DFT results

[EAM (force field)] CoMoTa (I4mm, tetragonal) (remark: doubtful: it relaxed to a cell whose proportions differ from the given one's by over 8%): B0 = 171 GPa
[PET-OMat-S (machine-learned potential)] Ru2V2Ti2NbZr (P-4m2, tetragonal): B0 = 146 GPa
[DFT (PBEsol)] Al3Sc6Cd2Mg (C2/m, monoclinic): B0 = 75 GPa
[LC-ωPBE] Sc2O3 (P63/mmc, hexagonal), in the Ga2O3 lattice: B0 = 376 GPa [observed: unstrained Sc2O3 (Ia-3): bulk modulus = 154 GPa]
[SevenNet-0 (machine-learned potential)] MgZr3Ir2NiIn2 (Amm2) (remark: doubtful: it relaxed to a cell whose proportions differ from the given one's by over 8%): B0 = 117 GPa
[PET-OMat-S (machine-learned potential)] NiCoFe2Pt (P4mm, tetragonal): B0 = 183 GPa
[PET-OMAD-S (machine-learned potential)] WNb5C3N3 (P3m1, trigonal): B0 = 294 GPa
[rVV10] CO2 (R-3m): B0 = 11 GPa [observed: CO2 (I, Pa-3): bulk modulus = 6 GPa (high-pressure phase, zero-pressure value)]
[PET-OMat-S (machine-learned potential)] Ta2MnNi (P4/mmm): B0 = 218 GPa
[DFT (r2SCAN)] TiBi2Sb (Cmc21): B0 = 66 GPa
[DFT (r2SCAN)] Ag3PdSr4 (R-3m, rhombohedral): B0 = 35 GPa
[WC] PbMgSe2 (P4/mmm, tetragonal): B0 = 58 GPa
[PET-OMat-S (machine-learned potential)] TaMoSi3C5 (P3m1): B0 = 197 GPa
[MACE-MPA-0 (machine-learned potential)] SnWBa4O8 (P4/mmm, tetragonal): B0 = 92 GPa
[DFT-LDA] kotulskite (PdTe) (P63/mmc): B0 = 121 GPa
[DFT (r2SCAN)] LaTlSeTe (R3m): B0 = 32 GPa
[PET-OMAD-S+D3(BJ) (machine-learned potential)] Cu4Cl2IBr (I-4, tetragonal): B0 = 63 GPa
[hybrid DFT (HSE06)] AlB2-type CrB2 (P6/mmm, hexagonal): B0 = 231 GPa [observed: bulk modulus = 230 GPa (powder, high-pressure X-ray diffraction)]
[MACE-MPA-0 (machine-learned potential)] PbBa2O2S2 (P21/m, monoclinic): B0 = 30 GPa
[PET-OMat-S (machine-learned potential)] Al2NiVMn2Ti2 (P-4m2, tetragonal) (remark: doubtful: it relaxed to a cell whose proportions differ from the given one's by over 8%): B0 = 120 GPa
[DFT (PBEsol)] Ti4CdAu (Pmmn): B0 = 126 GPa
[SevenNet-0+D3(BJ) (machine-learned potential)] CdSiCl6 (R-3, rhombohedral): B0 = 29 GPa
[DFT (PBEsol)] In4Ir (Im-3m, cubic), in the FeIn4 lattice: B0 = 130 GPa
[MACE-MPA-0 (machine-learned potential)] In5NAs2Sb2 (R3m, rhombohedral): B0 = 49 GPa
[hybrid DFT (HSE06)] Gd2Pd6In (P-3m1): B0 = 109 GPa
[hybrid DFT (HSE06)] NiIr2Mo3 (P-6m2, hexagonal): B0 = 309 GPa
[DFT-LDA] 1T-ZrSe2, pressure: 0.5 GPa: B0 = 42 GPa
[DFT (r2SCAN)] RaO (P63/mmc): B0 = 67 GPa
[SevenNet-0 (machine-learned potential)] BaMgBi2 (I4/mmm): B0 = 22 GPa
[PET-OMat-S (machine-learned potential)] GaAl5As5Se (P1, triclinic): B0 = 78 GPa
[rVV10] Kr (P63/mmc, hexagonal): B0 = 5 GPa [observed: Kr (fcc, Fm-3m): bulk modulus = 3.61 GPa (low temperature)]
[EAM (force field)] AlPd3Au3Pt (C2/c, monoclinic): B0 = 153 GPa